{"compound": "Ni3PdPt4Pb4", "space_group": "I4mm", "system": "+1.5% biaxial strain in the (100) plane", "method": "BLYP", "DOS within ~0.4 eV of EF [states/eV per atom]": 0.806}
{"compound": "barium chromate(V)", "space_group": "R-3m", "system": "under biaxial strain of +1.5% in the (10-10) plane", "method": "r²SCAN", "total magnetic moment per atom [Bohr magnetons per atom]": 0.15}
{"compound": "HfZrIr2Co2In2", "space_group": "P-4m2", "method": "DFT-LDA", "remark": "doubtful: it includes the strain energy of another functional's geometry", "heat of formation [eV atom⁻¹]": -0.49}
{"compound": "RhCu7", "space_group": "Fm-3m", "method": "r2SCAN+rVV10", "DOS within ~0.2 eV of EF [states/eV per atom]": 0.435}
{"compound": "AuAlSiSe4", "space_group": "I-4", "method": "SCAN", "calculated VBM–CBM gap [eV]": 1.63}
{"compound": "Ag15P4S16Cl3", "space_group": "I-43d", "system": "under biaxial strain of +1.5% in the (110) plane", "method": "HSE", "calculated direct gap Eg,dir [eV]": 2.517, "elastic strain energy [meV/atom]": 1.757, "mean in-plane stress (negative in compression) [GPa]": 0.836}
{"compound": "Cs2LaYO4", "space_group": "P2/m", "method": "SCAN0", "optical absorption threshold at 10 per micron [eV]": 6.715, "reflectivity at 589 nm [%]": 9.103, "optical constant n at 589 nm": 1.864, "optical extinction coefficient at a wavelength of 589 nm": 0.000, "optical constant n at 193 nm": 2.218, "optical extinction coefficient at a wavelength of 193 nm": 0.126}
{"compound": "Ba3ZnAs2O", "space_group": "P4/mmm", "method": "r²SCAN", "optical absorption threshold at 10 per micron [eV]": 1.958, "reflectivity at 589 nm [%]": 23.95, "optical constant n at 589 nm": 2.800, "optical extinction coefficient at a wavelength of 589 nm": 0.534, "optical constant n at 193 nm": 1.460, "optical extinction coefficient at a wavelength of 193 nm": 1.669}
{"compound": "Fe2PtPd3Rh2", "space_group": "Pmmm", "method": "r²SCAN", "DOS within ~0.2 eV of EF [states/eV per atom]": 0.621, "spin polarization near the Fermi level [%]": 7.06, "largest on-site spin moment [μ_B]": 3.421}
{"compound": "La2YScO6", "space_group": "P-6m2", "system": "-3% uniaxial strain along [0001]", "method": "r²SCAN", "elastic strain energy [meV/atom]": 18.57, "uniaxial stress σ (positive in tension) [GPa]": -9.959}
{"compound": "C26H18N4Ni", "space_group": "Cmc21", "system": "under 6 GPa", "method": "rVV10", "remark": "doubtful: the cell isn't fully relaxed", "volume per atom [Å³/atom]": 7.6, "observed": "C26H18N4Ni (Cmc21) at ambient pressure: volume 9.38 Å³/atom (150 K, diffraction)"}
{"compound": "TiNi2Zn", "space_group": "P4/mmm", "method": "r²SCAN", "volume per atom [Å³/atom]": 12.5}